DFT results

Mg-site In (next to 1 Se and 3 Te) in Mg<sub>2</sub>Zn<sub>2</sub>SeTe<sub>3</sub> (#1) (substituted fraction x = 1/12) was studied in HSE06, where its theoretical widest gap near the Fermi level equals 1.518 eV and its theoretical gap between filled and empty levels equals 0.000 eV.

Zr substituting for Ca in BaSrCa2Pt (P2/m) (1 in 12) was studied in HSEsol, where its density of states within about 0.4 eV of the Fermi level equals 0.707 states/eV per atom.

Cu-site Nb (site 1 of 2) in kesterite CZTSe (#82) (substituted fraction x = 1/10) was studied in r2SCAN, where its substitution energy equals 1.26 eV.

Within r2SCAN+D3(BJ), a neutral sulfur monovacancy (site 4 of 4) in orthorhombic NbMo2ReS8 (Imm2) (24-atom supercell, referenced to the pure elements) is found to have a formation energy of 3.26 eV.

Within r2SCAN+D3(BJ)-ATM, Ta-site vanadium (13-fold site) in a sheet of Ta<sub>2</sub>S (doped with 12.5% vanadium) (remark: doubtful) is found to have a work function of 4.03 eV.

NpPd2Ge2 (I4/mmm) was studied in PBEsol+SOC, where its magnetic moment equals 0.68 μB/atom.

Within HSE06, a neutral missing Ag atom in silver orthotellurate (#148) (cell size N<sub>atoms</sub> = 26) (remark: doubtful: the moment doesn't fit the electron count, so bands are partly filled on this k-mesh) is found to have a theoretical widest gap near the Fermi level of 1.069 eV, a theoretical gap between filled and empty levels of 0.000 eV, a net spin moment of the cell of 0.510 μB and a largest spin moment on one atom of 0.085 μB.

Ti<sub>7</sub>Co<sub>6</sub> (#166) was studied in r2SCAN, where its formation energy equals -0.24 eV/atom.

Within PET-OMat-S (machine-learned potential), Ta4Nb4Co (I4/mmm) is found to have an elastic Debye temperature of 228.1 K.

As measured, NbC (Fm-3m) has a band gap of 0 eV (NaCl type, a metal, no gap). Within MS-B86bl, rock-salt niobium monocarbide is found to have a theoretical band gap of 0.00 eV.

A (100)-oriented surface of tetragonal potassium borohydride (9.3 Å thin film) was studied in HISS, where its ionization potential equals 7.94 eV.

Within PBEsol, a neutral missing U atom in UAsSb (#129) (cell size N<sub>atoms</sub> = 24) (remark: doubtful) is found to have a net spin moment of the cell of 3.091 μB.

A (0001)-oriented surface of Mg<sub>3</sub>YSc<sub>3</sub> (#176) (10.5 Å thin film) was studied in HSE06 (remark: doubtful: it includes the strain energy of another functional's geometry), where its surface energy equals 1.06 J/m2.

A (100)-oriented surface of CuIrS<sub>2</sub> (#11) (11.8 Å thin film) was studied in PBEsol, where its ionization potential equals 5.26 eV.

The (11-20) surface of CaCu2S2 (P-3m1) (11.5 Å film) was studied in r2SCAN+D4, where its surface energy equals 0.80 J/m2.

A sheet of Cu2TiTe3 (P21/m) (1 layer) was studied in HSE06+D3(BJ), where its ionization potential equals 4.72 eV.

When undoped ZnSnO3 (R-3) is measured, the optical gap is 3.7 eV (at an unstated temperature, by optical absorption). Within r2SCAN, Zn-site Nb in ilmenite-type zinc metastannate (#148) (substituted fraction x = 1/8) is found to have a theoretical widest gap near the Fermi level of 1.412 eV and a theoretical gap between filled and empty levels of 0.000 eV.

Mn<sub>8</sub>P<sub>2</sub>Sb<sub>5</sub>As (#8) was studied in PBEsol, where its magnetic moment equals 0.93 μB/atom.

Within r2SCAN+rVV10+SOC, a neutral missing Se atom in a sheet of Nb<sub>2</sub>CSSe (cell size N<sub>atoms</sub> = 35) is found to have a density of states within about 0.4 eV of the Fermi level of 0.289 states/eV per atom.

A neutral missing Se atom (site 1 of 4) in Sb<sub>6</sub>S<sub>2</sub>Se<sub>4</sub>Te<sub>3</sub> (#1) (30-atom supercell, referenced to the pure elements) was studied in r2SCAN+rVV10 (remark: doubtful: it includes the strain energy of another functional's geometry), where its formation energy equals 1.34 eV.

In<sub>8</sub>Al (#139) was studied in HISS, where its theoretical band gap equals 0.00 eV.

Within HSE06, a (010)-oriented surface of BaLaAgS<sub>3</sub> (#11) (8.5 Å thin film) is found to have a mean distance to the nearest neighbour of 2.701 Å, a distance between the film's outermost nuclei of 6.801 Å and a shortest distance between two atoms of 2.519 Å.

A neutral missing Zn atom (2-fold site) in Zn<sub>3</sub>In<sub>2</sub>Ge<sub>3</sub>N<sub>8</sub> (#35) (cell size N<sub>atoms</sub> = 32) was studied in r2SCAN (remark: doubtful: the cell, or its vacuum, may be too small for this result), where its density of states within about 0.4 eV of the Fermi level equals 0.063 states/eV per atom.

A (0001) film of MgAg<sub>3</sub>Zn<sub>3</sub> (roughly 9 angstroms thick, using the ordered phase's crystallographic axes, outermost silver atoms replaced by mercury) was studied in optPBE-vdW, where its work function equals 4.42 eV.

Within r2SCAN, a (11-20)-oriented surface of La<sub>3</sub>Pd<sub>2</sub>Ag (#167) (11.5 Å thin film) is found to have a work function of 2.49 eV.

Within HSE06, Ga<sub>8</sub>AsSb<sub>7</sub> (#38) is found to have a theoretical widest gap near the Fermi level of 0.672 eV and a theoretical gap between filled and empty levels of 0.672 eV.

Within r2SCAN+rVV10, a (11-20)-oriented surface of potassium hexafluorobromate (#166) (3.8 Å thin film) is found to have a theoretical smallest direct gap of 4.004 eV.

P-site Si (8-fold site) in Sr<sub>3</sub>Cd<sub>2</sub>P<sub>4</sub> (#12) (substituted fraction x = 1/16) was studied in r2SCAN, where its substitution energy equals 1.46 eV.

A (100)-oriented surface of FeCoHfSi<sub>2</sub> (#119) (3.8 Å thin film) was studied in PBEsol, where its density of states within about 0.2 eV of the Fermi level equals 0.828 states/eV per atom, its spin polarisation near the Fermi level equals -21.94 % and its largest spin moment on one atom equals 1.418 μB.

Within HSEsol, the (110) surface of Ag2ClBr (I-42d) (6.4 Å film) (remark: doubtful: it includes the strain energy of another functional's geometry) is found to have a surface energy of 0.13 J/m2.

Within LDA, a (11-20)-oriented surface of CuGeAsS (#160) (3.8 Å thin film) is found to have an ionization potential of 5.40 eV.

A sheet of MnAs<sub>2</sub>F<sub>12</sub> (#2) (layer count 1) was studied in HSE06, where its ionization potential equals 10.11 eV.